DFT results

crystal	space group	method	remark	result	experimental value
zircon lutetium orthovanadate	-	PBE0	the highest of several in any direction	wavenumber of the LO mode at the zone centre 996 cm^-1	-
scandium chloride	R$\bar{3}$, rhombohedral	AM05	it relaxed far from the starting structure	volume 42.1 Å³ per atom	volume = 26.11 Å³/atom (293 K, diffraction)
tricobalt tetrasulfide	Fd$\bar{3}$m, cubic	revPBE	-	calculated electronic band gap 0.00 eV	-
Fe$_2$MnGa	Fm$\bar{3}$m, cubic	DFT (PBEsol)	in its own antiferromagnetic order	total magnetic moment per atom 0.00 μB per atom	-
rubidium tetrachlorocuprate	Cmce, orthorhombic	vdW-DF3-opt2	-	elastic modulus C$_{33}$ 30.1 GPa; elastic modulus C$_{44}$ 15.0 GPa; elastic modulus C$_{66}$ 4.4 GPa	-
spinel ZnGa2O4	Fd-3m	DFT (PBE)	-	calculated electronic band gap 2.33 eV	-
BaEr2ZnO5	Pnma	r2SCAN+D3	-	volume 13.3 Å³ per atom	volume = 13.72 Å³/atom (diffraction)
L12 NbRh$_3$	-	DFT (PBE)	-	elastic modulus C$_{33}$ 401 GPa; elastic modulus C$_{44}$ 182 GPa; elastic modulus C$_{66}$ 182 GPa	-